Formula  Symmetry  Case  Theory  Bulk elastic modulus [GPa]  lab value
Rh$_2$YGeP  I4mm  -  MACE-MPA-0 (machine-learned potential)  140  -
intermetallic Nb$_8$Al  C2/m  -  SevenNet-0 (machine-learned potential)  159  -
InGa2Al3N6  P3m1  -  DFT (PBEsol)  183  -
BaFeCoP$_2$ (barium iron cobalt phosphide)  C2  -  SevenNet-l3i5 (machine-learned potential)  87  -
Ni6FeIr  P-3m1  -  MACE-MPA-0 (machine-learned potential)  231  -
Rb$_3$SbF$_6$  R3  -  SevenNet-l3i5 (machine-learned potential)  26  -
MgTiO$_3$ (magnesium titanium oxide)  Cmcm  with the lattice vectors of MgSiO$_3$  r2SCAN meta-GGA  382  MgTiO3 (R-3): bulk modulus = 161 GPa (single crystal, high-pressure single-crystal X-ray diffraction)
intermetallic Ta$_5$Cr$_2$  C2/m  with the lattice vectors of Ta$_5$Mo$_2$  r2SCAN meta-GGA  167  -